Calculated properties

| Formula | Space group | System | Theory | Remark | Result | observed |
|---|---|---|---|---|---|---|
| VMo7 | P4/mmm | - | SOGGA11 | - | mean atomic volume 15.3 Å^3/atom | - |
| La2Ba2S3OCl2 | Pm | - | DFT-PBEsol | - | average distance from the Ba site to its first coordination shell 2.931 Å | - |
| barium trisulfide | Aea2 | - | OFR2 | - | mean atomic volume 27.3 Å^3/atom | BaS3 (P21212): volume 24.16 Å³/atom (diffraction) |
| L12 Fe3Pt | Pm-3m | biaxially strained by -3% in the (111) plane | DFT-PBEsol | - | min. optical phonon freq. at Γ (imag. as negative) 154.3 cm⁻¹ | - |
| ordered Ga0.5Al0.5N | P-4m2 | biaxially strained by +1.6% in the (001) plane | DFT (LDA) | - | computed lowest direct band-gap energy E_dir 2.819 eV | - |
| TeO2 | Fdd2 | +1% biaxial strain in the (001) plane | PET-MAD-S 1.6 (machine-learned potential) | - | energy relative to the unstrained structure 1.168 meV atom⁻¹; direction-averaged in-plane stress σ_ip (positive for tension) 1.129 GPa | - |
| Ir4BiSb3P4 | P1 | - | hybrid DFT (HSE06) | - | E_f -0.68 eV per atom | - |
| LaYSc2Au4Ga4 | C2/m | - | PET-OMAD-S (machine-learned potential) | - | E_f -0.81 eV per atom | - |
| CrMo2Si | Ama2 | - | DFT (r2SCAN) | - | E_f -0.22 eV per atom | - |
| LuScSe2 | R3m | - | DFT-PBEsol | without LO-TO splitting | top zone-centre optical mode 255 cm⁻¹ | - |
| GeSi2N4 | Fd-3m | under 2.5 GPa pressure | DFT (r2SCAN) | - | mean atomic volume 8.7 Å^3/atom | - |
| ordered AlAs0.5Sb0.5 | R3m | - | DFT (r2SCAN) | - | E_f -0.40 eV per atom | - |